[HSE06] Ba4 O8 Sb1 Y1 (space group Cmmm): lattice constant a = 5.923 Å, lattice constant b = 13.46 Å, lattice constant c = 5.954 Å, density = 6.211 g/cm³, mean distance to the nearest neighbour = 2.221 Å
[r2SCAN] Sn (space group Cmcm), (001)-plane biaxial strain: -3%: lattice constant a = 4.502 Å, lattice constant b = 12.52 Å, lattice constant c = 15.61 Å, density = 5.378 g/cm³, mean distance to the nearest neighbour = 2.777 Å, shortest distance from Sn to its first shell of neighbours = 2.767 Å; vs expt.: unstrained Sn (white tin (β, body-centred tetragonal), I41/amd): density = 7.3 g/cm³
[r2SCAN] RhNi7 intermetallic (space group Fm-3m): lattice constant a = 7.072 Å, density = 9.650 g/cm³, mean distance to the nearest neighbour = 2.500 Å
[r2SCAN] Al4N3P (space group Cm): lattice constant a = 12.06 Å, lattice constant b = 3.289 Å, lattice constant c = 5.699 Å, density = 2.990 g/cm³, mean distance to the nearest neighbour = 1.956 Å, β of the conventional cell = 117.3 °
[r2SCAN] Hf6SnBi2 intermetallic (space group P-62m), uniaxial strain ∥ [0001]: +1.5%: lattice constant a = 7.620 Å, lattice constant c = 4.105 Å, density = 12.93 g/cm³, mean distance to the nearest neighbour = 2.903 Å, shortest distance from Bi to its first shell of neighbours = 2.921 Å, longest distance from Bi to its first shell of neighbours = 3.105 Å
[HSE06] Br2 Cl4 Cs2 Te1 (space group I4/mmm): lattice constant a = 7.754 Å, lattice constant c = 10.75 Å, density = 3.571 g/cm³, mean distance to the nearest neighbour = 2.865 Å
[r2SCAN] Al2 Ge1 Te1 (space group I-42d), at 4 gigapascals: lattice constant a = 5.853 Å, lattice constant c = 11.72 Å, density = 4.205 g/cm³, mean distance to the nearest neighbour = 2.472 Å, mean distance from the Te site to its 4 nearest neighbours = 2.686 Å
[r2SCAN+D3(BJ)] C2 Cl4 N3 P1 (space group Cmcm), at 2 gigapascals: lattice constant a = 6.636 Å, lattice constant b = 12.56 Å, lattice constant c = 8.301 Å, density = 2.293 g/cm³, mean distance to the nearest neighbour = 1.556 Å, shortest distance from Cl to its first shell of neighbours = 1.736 Å
[HSE06+D3] α-CO: lattice constant a = 5.607 Å, density = 1.055 g/cm³, mean distance to the nearest neighbour = 1.131 Å; vs expt.: a = 5.63 Å (α, solid, below 61.5 K), density = 1.05 g/cm³ (solid, corrected to 0 K)
[PBEsol] RuAg2Cu3 intermetallic (space group P3m1), (0001)-plane biaxial strain: -1.2%: lattice constant a = 2.646 Å, lattice constant c = 13.27 Å, density = 10.47 g/cm³, mean distance to the nearest neighbour = 2.583 Å, shortest distance from Ag to its first shell of neighbours = 2.646 Å, longest distance from Ag to its first shell of neighbours = 2.863 Å
[rev-vdW-DF2] vanadium tin selenide (VSn3Se8) (space group P2/m): lattice constant a = 6.694 Å, lattice constant b = 3.776 Å, lattice constant c = 11.65 Å, density = 5.857 g/cm³, mean distance to the nearest neighbour = 2.645 Å, β of the conventional cell = 90.40 °
[r2SCAN] tantalum gallium oxide (TaGa2O4) (space group Imma): lattice constant a = 6.067 Å, lattice constant b = 7.178 Å, lattice constant c = 9.015 Å, density = 6.503 g/cm³, mean distance to the nearest neighbour = 2.063 Å
[r2SCAN] Cl4 I2 Rb2 Sn1 (space group I4/mmm): lattice constant a = 7.678 Å, lattice constant c = 10.60 Å, density = 3.641 g/cm³, mean distance to the nearest neighbour = 2.845 Å
[r2SCAN] VNi7Ge2 (space group I4/mmm): lattice constant a = 3.563 Å, lattice constant c = 19.32 Å, density = 8.219 g/cm³, mean distance to the nearest neighbour = 2.388 Å, shortest distance from Ni to its first shell of neighbours = 2.350 Å, longest distance from Ni to its first shell of neighbours = 2.520 Å
[r2SCAN] F2 In1 Mo1 O1 (space group P4/mmm): lattice constant a = 4.367 Å, lattice constant c = 3.834 Å, density = 6.012 g/cm³, mean distance to the nearest neighbour = 2.221 Å
[r2SCAN+D3(BJ)] C8H8Br4 (space group P2_1/c), at 1.5 gigapascals: lattice constant a = 6.356 Å, lattice constant b = 12.01 Å, lattice constant c = 7.859 Å, density = 2.941 g/cm³, mean distance to the nearest neighbour = 1.299 Å, shortest distance from C to its first shell of neighbours = 1.086 Å; vs expt.: C8H8Br4 (P21/c): a = 6.603 Å (173 K, X-ray diffraction, on the paper's own axes)